Zr2Ag3 (I4/mmm)
functional: SevenNet-0 (machine-learned potential)
remark: without LO-TO splitting
top zone-centre optical mode: 168 cm⁻¹

ZrAuCuSn (F-43m)
functional: hybrid DFT (HSE06)
remark: without LO-TO splitting
top zone-centre optical mode: 141 cm⁻¹

Ir2Cu2Pt (C2/m)
functional: DFT (PBEsol)
remark: doubtful: it relaxed to a cell whose proportions differ from the given one's by over 8%; without LO-TO splitting
top zone-centre optical mode: 247 cm⁻¹

strontium hexafluorozirconate (Fm-3m)
functional: SevenNet-l3i5 (machine-learned potential)
remark: without LO-TO splitting
top zone-centre optical mode: 613 cm⁻¹

Ga (R-3m), at 1 GPa
functional: hybrid DFT (HSE06)
remark: without LO-TO splitting
top zone-centre optical mode: 288 cm⁻¹
experiment: Ga (Cmce) at ambient pressure: highest zone-centre phonon 246 cm⁻¹ (Raman scattering)

Zr2ZnGa3 (R-3m)
functional: DFT (PBEsol)
remark: without LO-TO splitting
top zone-centre optical mode: 302 cm⁻¹

NbRuSi (P-6m2), (10-10) plane strained biaxially by +2%
functional: rev-vdW-DF2
remark: without LO-TO splitting
top zone-centre optical mode: 368 cm⁻¹

SrNi2Si2N (I4/mmm), +2% uniaxial deformation along [100]
functional: hybrid DFT (HSE06)
remark: without LO-TO splitting
top zone-centre optical mode: 951 cm⁻¹